DFT results

Crystal  Space group  System  Method  Remark  Cell volume per atom [A^3/atom]  experiment
tetragonal Cu₂InGaTe₄  #82  -  PET-OMat-S (machine-learned potential)  -  29.7  -
monoclinic Sc₂AlN₃  #12  -  GGA-PBEsol  -  10.3  -
tetragonal TaWSi₂As₂  #99  -  r²SCAN  -  15.7  -
tetragonal TaWN  #129  -  r²SCAN  -  12.4  -
AuCrS2  R-3m  +2% biaxial strain in the (10-10) plane  r²SCAN  -  19.7  unstrained AuCrS2 (R3m): volume = 18.78 Å³/atom (diffraction)
monoclinic NbW₂S₄Te₂  #8  3 GPa  BEEF-vdW  -  20.4  -
RuPtCoNi5  P4/mmm  -  r2SCAN+rVV10  -  11.7  -
L10 NiFe  #123  -  HSE  doubtful: it relaxed to a cell whose proportions differ from the given one's by over 8%  11.9  volume = 11.49 Å³/atom (diffraction)
NiSn  P63/mmc  -  HSE  -  16.9  volume = 18.18 Å³/atom (diffraction)
trigonal Rb₂NaRhH₆  #164  -  r²SCAN  -  17.8  -
L10 PdCu  #123  -  HISS+SOC  -  13.5  PdCu (Pm-3m): volume = 13.34 Å³/atom (diffraction)
In2Al2N3P  Cm  +1% uniaxial strain along [001]  r²SCAN  -  15.2  -
rhombohedral Sc₂In₂N  #166  -  optPBE-vdW  -  19.4  -
Ag3AsSe4  P-43m  -  AM05  -  26.4  -
tetragonal calcium wolframate  -  [001] axis strained uniaxially by -2%  GGA-PBEsol  -  12.6  unstrained CaWO4 (I41/a): volume = 13.03 Å³/atom (diffraction)
monoclinic calcium monoaluminate  #11  [100] axis strained uniaxially by +2.4%  r2SCAN-L  -  10.5  unstrained CaAl2O4 (P21/c): volume = 12.76 Å³/atom (diffraction)
monoclinic Au₂Br₃Cl  #6  2 GPa  r2SCAN+D3(BJ)  -  25.4  -
tetragonal MgVGe  #129  2 GPa  r²SCAN  -  16.3  -
orthorhombic Hg₃ZnTe₄  #38  2 GPa  MS2  -  31.3  -
triclinic Mg₃Hf₄Zr₂  #2  3 GPa  GGA-PBEsol  -  21.4  -
zircon-type LuPO4  I41/amd  -  GGA-PBEsol  -  11.4  volume = 11.40 Å³/atom (diffraction)
Nb2W2C3  R3m  -  PET-OMAD-S (machine-learned potential)  -  11.6  -
CsKRb2Mg4P4  I4mm  -  GGA-PBEsol  -  26.4  -
rhombohedral In₄Al₃As₂Bi₅  #160  -  PET-OMat-S (machine-learned potential)  -  34.2  -
β-cristobalite silicon(IV) oxide  #122  -  PET-OMat-S+D3(BJ) (machine-learned potential)  -  14.7  SiO2 (P3221): volume = 12.56 Å³/atom (298 K, diffraction)
caesium silver bismuth chloride double perovskite  -  -  mBEEF  -  32.8  volume = 31.43 Å³/atom (293 K, diffraction)
monoclinic TaNb  #11  -  optB86b-vdW  -  17.8  -
hexagonal MnIn  #191  [112̄0] axis strained uniaxially by -1%  HSE  -  22.6  -
rhombohedral In₆WO₁₂  #148  -  HSE  -  12.3  volume = 12.19 Å³/atom (diffraction)
tetragonal AcZn₂VN₄  #121  [001] axis strained uniaxially by -2%  r2SCAN+rVV10+SOC  -  13.0  -
Sc2InGaN4  R3m  -  vdW-DF3-opt1  -  11.1  -
tetragonal Mg₂SeTe  #122  -  GGA-PBEsol  -  29.5  -